DFT results

Experiment gives unstrained S2W (P63/mmc) a volume of 17.68 Å³/atom (diffraction). rev-vdW-DF2 gives tungstenite (S2W) (space group P6_3/mmc) (+0.75% (0001) biaxial strain) a volume of 18.2 Å³ per atom.